DFT results

* LiBaGaBi2 (I-4m2, no. 119): hybrid DFT (HSE06) calculated Eg 0.0 eV
* MgBiSbF12 (P1, no. 1), -1.5% (001) biaxial strain: DFT (LDA) calculated Eg 2.8 eV
* AcAg2BSe3S (P1): vdW-DF2 mixing energy relative to AcAg2BS4 and AcAg2BSe4 in the I222 structure 2.515 meV per atom
* Sc3CoAl3Ga2 (P-62m, no. 189): DFT (r2SCAN) intrinsic resistivity at 300 K 29 μΩ cm
* ScNaO2 (R-3m, no. 166): DFT-PBEsol ΔEf -2.7 eV/atom
* β-InSe, ε = +1% along [11-20], all other strain components zero: r2SCAN+D3(BJ) E(ε) − E(0) 0.632 meV per atom, applied uniaxial stress (σ > 0 for tension) 0.681 GPa
* MgHgC4N4S4 (I-4, no. 82): DFT-PBEsol ΔEf 0.0 eV/atom
* NiP (Cmcm, no. 63), cell parameters taken from MoP: r2SCAN+SOC electronic density of states near the Fermi level (within about 0.2 eV) 0.482 states/eV per atom, ⟨vF⟩ 5.203 10⁵ m/s
* Mg5InAl (P4/mmm): DFT-PBEsol minimum optical phonon frequency ω_min at the Γ point (imaginary modes negative) 95.94 cm⁻¹, phonon-limited in-plane resistivity ρab at 300 K 9.796 μΩ cm, phonon-induced electrical resistivity in the c direction at 300 K 8.743 μΩ cm, electron-phonon coupling constant λ 0.365, electron mean free path (EMFP) at 300 K 13.75 nm
* Ta2Cu (P2_1/m, no. 11): DFT (r2SCAN) minimum optical phonon frequency ω_min at the Γ point (imaginary modes negative) 65.84 cm⁻¹
* HfPt3S8 (P-3m1), +3% biaxial strain in the (0001) plane, other dimensions held: r2SCAN+D3(BJ) minimum optical phonon frequency ω_min at the Γ point (imaginary modes negative) 17.02 cm⁻¹
* NbAsP (C2/m, no. 12), strained +1.2% in shear between [001] and [010]: hybrid DFT (HSE06) E(ε) − E(0) 0.888 meV per atom, stress in shear 1.416 GPa
* Ir2P2TeS (P2_1, no. 4): PET-OMat-S (machine-learned potential) volume 17 Å^3/atom
* AgNi2AlO4 (I-42m, no. 121), -1.2% (110) biaxial strain: DFT (r2SCAN) largest local magnetic moment (spin contribution) 1.640 μ_B, E(ε) − E(0) -52.25 meV per atom, avg. in-plane stress (+ = tension) 2.573 GPa
* In2Se (C2/m, no. 12): hybrid DFT (HSE06) (remark: doubtful: this method may have relaxed the cell to another structure than the given one) volume 29 Å^3/atom
* Zr4AgGa (I422, no. 97), under uniaxial strain of -1.6% in the [100] direction: DFT-PBEsol electronic density of states near the Fermi level (within about 0.2 eV) 1.111 states/eV per atom, E(ε) − E(0) 1.631 meV per atom, applied uniaxial stress (σ > 0 for tension) -1.460 GPa
* WPt3Zn2 (P4/mmm): hybrid DFT (HSE06) minimum optical phonon frequency ω_min at the Γ point (imaginary modes negative) 50.85 cm⁻¹
* Fe2GaB2 (P2/m, no. 10): OFR2 net magnetization 0.6 μB/atom
* LuIr (P6_3/mmc, no. 194), under uniaxial strain of -2.4% in the [0001] direction: N12 calculated Eg 0.0 eV
* TiIrCu2 (P4/nmm, no. 129): DFT-PBEsol ΔEf -0.3 eV/atom
* InAl2B2As5 (R3m, no. 160), strained +2.25% in shear between [11-20] and [0001]: hybrid DFT (HSE06) calculated Eg 0.2 eV
* Co4PtNi (P6/mmm, no. 191): DFT-PBEsol single-crystal elastic constant C13 136.3 GPa, single-crystal elastic constant C33 439.3 GPa, single-crystal elastic constant C44 44.16 GPa, largest local magnetic moment (spin contribution) 1.783 μ_B, Poisson's ratio νH in the Hill approximation 0.338, isotropic aggregate VP 5.470 km s⁻¹
* Sc2SbBi (P6_3/mmc, no. 194), +0.5% (0001) biaxial strain: DFT (LDA) electronic density of states near the Fermi level (within about 0.2 eV) 0.240 states/eV per atom, E(ε) − E(0) 0.422 meV per atom, avg. in-plane stress (+ = tension) 0.519 GPa
* InGa2P2Bi (Cm, no. 8): DFT-PBEsol G_Hill 32.80 GPa, polycrystalline Young's modulus (Hill) 83.44 GPa, Poisson's ratio νH in the Hill approximation 0.272, isotropic aggregate VP 4.255 km s⁻¹, speed of sound (shear waves, polycrystal) 2.382 km s⁻¹, Debye temperature ΘD from the average sound velocity 269.4 K
* Cu4Hg2SiGeS8 (Pm, no. 6): DFT (r2SCAN) hole eff. mass (directional harmonic avg.) 0.449 m0, Γ-point frequency of the computational cell's topmost phonon branch 501.0 cm⁻¹, mixing energy relative to Cu2HgSiS4 and Cu2HgGeS4 in the Pmn21 structure 0.708 meV per atom
* Al2PAsO8 (Cmmm, no. 65), strained +1.2% in shear between [001] and [100]: hybrid DFT (HSE06) average nearest-neighbor distance ⟨dNN⟩ 1.745 Å, minimum first-shell coordination distance d_min of P 1.687 Å, distance from P to its farthest first-shell neighbor 1.734 Å
* ordered Ge0.125Si0.875 (Pmm2, no. 25), under uniaxial strain of +3% in the [001] direction: Tersoff (force field) volume 21 Å^3/atom
* WZ InP, -4.5% equibiaxial strain in (10-10), other strain components zero: DFT (r2SCAN) calculated lowest direct bandgap 1.368 eV; vs experiment: InP (P63mc): band gap = 1.42 eV (nanostructure, 300 K, photoluminescence)
* VTe2 (P-6m2, no. 187): LDA (VWN) largest local magnetic moment (spin contribution) 0.868 μ_B
* AlB2-type ZrB2: HSE12s+SOC electronic density of states near the Fermi level (within about 0.4 eV) 0.094 states/eV per atom
* LaYIn2S6 (Pmn21): mBEEF volume 23 Å^3/atom
* PdPtBr6 (R-3, no. 148): DFT-PBEsol minimum optical phonon frequency ω_min at the Γ point (imaginary modes negative) 53.59 cm⁻¹